With HSE06, we obtain for YLu₂Sc₃Pd₆ in No. 71 (+1% strain applied along the [001] axis) a calculated band-gap energy of 0.00 eV.
Calculations on Zn₂Cd₂SSeTe₂ in No. 38 with LDA yield a calculated band-gap energy of 0.34 eV.
With PBE0, we obtain for Au₃AsS₄ in No. 31 (remark: doubtful) a calculated band-gap energy of 0.96 eV.
With LDA, we obtain for RuBi₄Br₂ in No. 87 a calculated band-gap energy of 0.56 eV.
With GAM, we obtain for Mg₂HfZrRh₂Ga₂ in No. 115 a calculated band-gap energy of 0.00 eV.
Calculations on Ta2MoSe4Te2 in P3m1 (+1.5% biaxial strain in the (0001) plane) with LDA yield a calculated band-gap energy of 0.00 eV.
Calculations on Sr₄Zr₃O₁₀ in No. 139 (under uniaxial strain of +3% in the [100] direction, other dimensions fixed) with r2SCAN yield a calculated band-gap energy of 3.67 eV.
Calculations on simple cubic phosphorus (under 5 GPa) with HSE06+D3(BJ) yield a calculated band-gap energy of 0.00 eV. When P (orthorhombic layered black phosphorus, Cmce) at ambient pressure is measured, the band gap is 0.3 eV (electrical measurements).
With GW (G₀W₀@r²SCAN), we obtain for In₂GaBNP₃ in No. 1 (-1% isotropic strain within the (010) plane) a calculated band-gap energy of 0.68 eV.
Calculations on Au₄SnSb in No. 99 with PBEsol yield a calculated band-gap energy of 0.00 eV.
Calculations on Cs₂LiCrBr₆ in No. 164 (↑↑↓) with GW (G₀W₀@r²SCAN) yield a calculated band-gap energy of 4.35 eV.
Calculations on SrCdH₄F₈ in No. 22 with DD-PBE0 yield a calculated band-gap energy of 11.30 eV.
Calculations on zinc aluminate in No. 141 (in the unit cell of ZnV₂O₄) with HSE06 yield a calculated band-gap energy of 5.27 eV.
With LAK, we obtain for TaNbCo₄Mo₂ in No. 115 (+1.5% isotropic strain within the (001) plane) a calculated band-gap energy of 0.00 eV.
Calculations on CoPd2 in Immm (+2.25% biaxial strain in the (001) plane) with PBEsol+SOC yield a calculated band-gap energy of 0.00 eV.
Calculations on In₃Ga₃P₂As₄ in No. 156 (+2.4% isotropic strain within the (112̄0) plane) with N12-SX yield a calculated band-gap energy of 0.52 eV.
Calculations on NbCr3Al2C2 in P3m1 with HISS yield a calculated band-gap energy of 0.00 eV.
With vdW-DF-cx, we obtain for NbMoSeTe₃ in No. 187 (-1.5% strain applied along the [11̄00] axis) a calculated band-gap energy of 0.00 eV.
With HSE12, we obtain for TiTa₂Al₂ in No. 127 (in the unit cell of TiMo₂Al₂) a calculated band-gap energy of 0.00 eV.
Calculations on AuP₃O₈ in No. 12 with HSE06 yield a calculated band-gap energy of 4.83 eV.
Calculations on Ca2Ti2SnO8 in C2/m (+3% uniaxial strain along [001], other dimensions held) with HSE06 yield a calculated band-gap energy of 4.69 eV.
Calculations on MgSc₂Fe in No. 123 (-2% isotropic strain within the (001) plane) with HSE06 yield a calculated band-gap energy of 0.00 eV.
Calculations on IBr₃ in No. 2 (in the unit cell of ICl₃) with HSE06+D3 yield a calculated band-gap energy of 2.05 eV.
Calculations on TaCr2MnO8 in Cm with HSE06 (remark: doubtful) yield a calculated band-gap energy of 1.02 eV.
With r²SCAN+D3(BJ), we obtain for tantalum disulfide in No. 160 (under 6 GPa) a calculated band-gap energy of 0.00 eV.
With HSE06, we obtain for Li9NTe3 in Pm-3m a calculated band-gap energy of 2.69 eV.
Calculations on Co₂Ni₃Si₁₀ in No. 71 (+1.2% isotropic strain within the (001) plane) with r2SCAN yield a calculated band-gap energy of 0.00 eV.
Calculations on AgScSiSe₄ in No. 82 with HSE06 yield a calculated band-gap energy of 2.44 eV.
Calculations on Sc₃As₂Se in No. 194 with PBEsol yield a calculated band-gap energy of 0.00 eV.
With HSE06, we obtain for hcp ruthenium (shear strain of +3.38% between the [11̄00] and [0001] directions) a calculated band-gap energy of 0.00 eV. Measurements on unstrained Ru (P63/mmc) find a band gap of 0 eV (a metal, no gap).
With r2SCAN, we obtain for MnAu₇ in No. 139 a calculated band-gap energy of 0.00 eV.
With PBEsol+U, we obtain for RaSrCaFeO₆ in No. 216 a calculated band-gap energy of 0.00 eV.